DFT (PBE) predicts that CdMgSTe (R3m) (remark: doubtful) has a ⟨ε∞⟩ of 6.313 and a zero-frequency electronic refractive index (directional average) of 2.513.
DFT (PBE) predicts that In1 N2 Y1 (P4/nmm) (remark: doubtful) has a ⟨ε∞⟩ of 10.18 and a zero-frequency electronic refractive index (directional average) of 3.191.
DFT (PBEsol) gives Ge1 O4 Sn1 (Cmmm) ((001) biaxial strain, ε = +2%) (remark: doubtful) a ⟨ε∞⟩ of 4.777.
DFT (PBE) predicts that Cd2Zn2S3Se (P3m1) (on the lattice of Mg2Zn2S3Se) (remark: doubtful) has a ⟨ε∞⟩ of 6.313 and a zero-frequency electronic refractive index (directional average) of 2.513.
DFT (PBEsol) gives B1 aluminum nitride a ⟨ε∞⟩ of 5.154. Experimentally, AlN (P63mc) has an electronic permittivity of 4.6.
DFT (PBEsol) gives Al1 B1 N2 (P3m1) (at a pressure of 20 GPa) a ⟨ε∞⟩ of 4.787.
DFT (PBEsol) predicts that HfO₂ (hafnium oxide) (P4₂/nmc) has a ⟨ε∞⟩ of 5.133. Experimentally, HfO2 (phase not stated) has an electronic permittivity of 4 (from refractive index squared).
DFT (PBE) gives Au3 O2 Tl1 (P3̄m1) (remark: doubtful) a ⟨ε∞⟩ of 8.570 and a zero-frequency electronic refractive index (directional average) of 2.928.
DFT (PBEsol) gives Cu1 Li1 S1 (F4̄3m) (at a pressure of 4 GPa) (remark: doubtful) a ⟨ε∞⟩ of 7.407.
DFT (PBEsol) predicts that Al5 As6 In1 (P3m1) ([11̄00], [112̄0] shear strain component = +2.4%) (remark: doubtful) has a ⟨ε∞⟩ of 10.36 and a zero-frequency electronic refractive index (directional average) of 3.218.
DFT (PBEsol) predicts that Cd1 Te4 Zn3 (P3m1) (under biaxial strain of +2.4% in the (0001) plane, other dimensions fixed) (remark: doubtful) has a ⟨ε∞⟩ of 9.298 and a zero-frequency electronic refractive index (directional average) of 3.049.
DFT (PBEsol) predicts that Au1 C1 N1 S1 (P6₃mc) (remark: doubtful) has a ⟨ε∞⟩ of 5.366 and a zero-frequency electronic refractive index (directional average) of 2.316.
DFT (PBE) gives Al3 In1 N4 (P3m1) (at a pressure of 8 GPa) a ⟨ε∞⟩ of 5.188.
DFT (PBE) predicts that Co3 Li2 O8 Ta1 (R3̄m) (remark: doubtful) has a ⟨ε∞⟩ of 7.855 and a zero-frequency electronic refractive index (directional average) of 2.803.
DFT (PBEsol) predicts that Ga1 In1 P2 (P3m1) ((0001) biaxial strain, ε = -1.2%) (remark: doubtful) has a ⟨ε∞⟩ of 10.79 and a zero-frequency electronic refractive index (directional average) of 3.284.
DFT (PBEsol) predicts that BaGeO₃ (barium germanate) (Amm2) (remark: doubtful) has a ⟨ε∞⟩ of 4.715 and a zero-frequency electronic refractive index (directional average) of 2.171. Experimentally, BaGeO3 (hexagonal) has a refractive index of 1.678 (at 589 nm, least principal value).
DFT (PBE) gives wurtzite zinc selenide (remark: doubtful) a ⟨ε∞⟩ of 7.183 and a zero-frequency electronic refractive index (directional average) of 2.680. As measured, ZnSe (F-43m) has a refractive index of 2.4 (infrared). As measured, ZnSe (cubic, F-43m) has an electronic permittivity of 5.9.
DFT (PBE) predicts that Cd1 Mg2 O6 Zn3 (P3m1) (remark: doubtful) has a ⟨ε∞⟩ of 4.861.
DFT (r2SCAN) gives RbAu (Pm-3m) (+1.5% biaxial strain in the (001) plane) a ⟨ε∞⟩ of 4.889.
DFT (PBE) predicts that cubic strontium titanate (Pm3̄m) ((001) biaxial strain, ε = +2%) has a ⟨ε∞⟩ of 6.288. As measured, unstrained SrTiO3 (Pm-3m) has an electronic permittivity of 6.1 (from refractive index squared).
DFT (LDA) gives H2 K1 Na1 (P4/mmm) ([110], [001] shear strain component = +4.5%) a ⟨ε∞⟩ of 3.242 and a zero-frequency electronic refractive index (directional average) of 1.801.
PBE+D3(BJ) gives AgBr (silver bromide) (F4̄3m) (remark: doubtful) a ⟨ε∞⟩ of 4.409. As measured, AgBr (Fm-3m) has an electronic permittivity of 4.6.
DFT (PBEsol) gives tetragonal silver gallium sulfide (I4̄2d starting geometry) (remark: doubtful) a ⟨ε∞⟩ of 7.545. When it is measured, the electronic permittivity is 5.7 (optical reflectivity).
DFT (LDA) predicts that Bi1 K1 Te2 (R3̄m) ((0001) biaxial strain, ε = +1.6%) (remark: doubtful) has a ⟨ε∞⟩ of 12.26 and a zero-frequency electronic refractive index (directional average) of 3.501.
DFT (PBEsol) gives Ag1 Cu3 O2 (R3̄m) (remark: doubtful) a ⟨ε∞⟩ of 9.503 and a zero-frequency electronic refractive index (directional average) of 3.083.
DFT (PBEsol) gives Al4 As3 P1 (Pmm2) ((001) biaxial strain, ε = +1%) (remark: doubtful) a ⟨ε∞⟩ of 9.282 and a zero-frequency electronic refractive index (directional average) of 3.047.
DFT (LDA) predicts that orthorhombic barium titanate has a ⟨ε∞⟩ of 6.133 and a zero-frequency electronic refractive index (directional average) of 2.477. In experiments on BaTiO3 (Amm2), the refractive index is 2.395 (orthorhombic, at 589 nm, least principal value). In experiments on BaTiO3 (P4mm), the electronic permittivity is 5.8 (from n squared).
DFT (PBE) gives anatase-type ZrO2 (I41/amd) a ⟨ε∞⟩ of 4.416, a zero-frequency electronic refractive index (directional average) of 2.102 and an optical birefringence (extraordinary minus ordinary) of -0.048. In experiments on ZrO2 (baddeleyite, P21/c), the size of the birefringence is 0.07 (single crystal, at 589 nm). In experiments on ZrO2 (phase not stated), the electronic permittivity is 4.8 (from refractive index squared) and the refractive index is 2.19 (average index).
DFT (PBEsol) predicts that GaAlAs2 (P3m1) (on the lattice of GaAlP2) (remark: doubtful) has a ⟨ε∞⟩ of 10.45 and a zero-frequency electronic refractive index (directional average) of 3.233.
DFT (PBEsol) gives Na2PdC2 (P-3m1) (+1% biaxial strain in the (0001) plane) (remark: doubtful) a ⟨ε∞⟩ of 7.899 and a zero-frequency electronic refractive index (directional average) of 2.810.
DFT (PBEsol) predicts that Bi1 Br6 Cs2 Li1 (Fm3̄m) ([111] axis strained uniaxially by -0.5%) has a ⟨ε∞⟩ of 4.007, a zero-frequency electronic refractive index (directional average) of 2.002 and an optical birefringence (extraordinary minus ordinary) of 0.001.
DFT (PBE) predicts that ScPO₄ (scandium phosphate) (I4̄) has a ⟨ε∞⟩ of 2.286, a zero-frequency electronic refractive index (directional average) of 1.512, an optical birefringence (extraordinary minus ordinary) of 0.000 and a min. optical phonon freq. at Γ (imag. as negative) of 13.96 cm⁻¹.